First-principles data

Formula & Symmetry & Case & measured & Functional & Remark & Result \\
\hline
SnPt3S2Se6 & P3m1 & - & - & LDA & doubtful: it includes the strain energy of another functional's geometry & formation energy per atom -0.4 eV per atom \\
wurtzite InAs (10-10) & - & 14.9 Å film & InAs (F-43m): surface energy = 0.43 J/m² (single crystal, (110) face, indentation) & PBEsol & - & surface energy per unit area 0.5 J m-2 \\
Sr4ZrSn3O12 & P4/m & - & - & SevenNet-0+D3(BJ) (machine-learned potential) & doubtful: the cell and its end members may not have kept one structure & ΔE_mix vs. I4/mcm SrSnO3 and I4/mcm SrZrO3 -10.05 meV/atom \\
W2SeTe3 & P3m1 & As replacing Te (site 1 of 3), 16.7% As & - & rVV10 & doubtful & M_tot per cell 0.160 μB; maximum site-projected spin moment 0.092 μB \\
C40 TaSi2 (0001) & P6422 & 8.7 Å film & - & PET-OMat-S (machine-learned potential) & - & surface energy per unit area 2.0 J m-2 \\
Zr2Pt2SiGe3 & Pm & - & - & r2SCAN & doubtful: it includes the strain energy of another functional's geometry & formation energy per atom -0.6 eV per atom \\
WZ InP (11-20) & - & 6.2 Å film & InP (P63mc): band gap = 1.42 eV (nanostructure, 300 K, photoluminescence) & HSE06@PBE & - & calculated band-gap energy 1.9 eV \\
ilmenite-type NaNbO3 & - & - & volume = 12.83 Å³/atom (diffraction) & PBEsol & - & cell volume per atom 13 Å³ per atom \\
InGaSe2 & P-3m1 & two-dimensional structure, 2 layers & - & PBE+D3(BJ) & - & E_vac − E_CBM 4.4 eV \\
SnS2 & I41/amd & Al replacing Sn, 1 in 8 & - & PBE & - & M_tot per cell 0.952 μB; maximum site-projected spin moment 0.077 μB \\
rutile GeO2 & - & - & band gap = 4.68 eV (rutile) & PBEsol & - & calculated minimum direct band gap 0.938 eV \\
BaCaHfTiO6 & I-4 & - & - & MACE-MPA-0 (machine-learned potential) & - & cell volume per atom 13 Å³ per atom \\
Al2NP & R3m & S replacing P, 1 in 7 & - & r2SCAN & doubtful: it includes the strain energy of another functional's geometry & substitution energy E_sub -0.8 eV \\
hcp Ni (0001) & P63/mmc & 4.0 Å film & bulk Ni (phase not stated): band gap = 0 eV (a metal, no gap) & r2SCAN & - & calculated band-gap energy 0.0 eV \\
SiGe & Iba2 & neutral Ge self-interstitial, 32-atom cell & - & PBEsol & - & largest atomic shift in the host crystal 0.912 Å \\
Ge3Sn3N8 & C2 & - & - & PBEsol & - & a-axis length 9.973 Å; b 7.183 Å; c-axis length 6.971 Å \\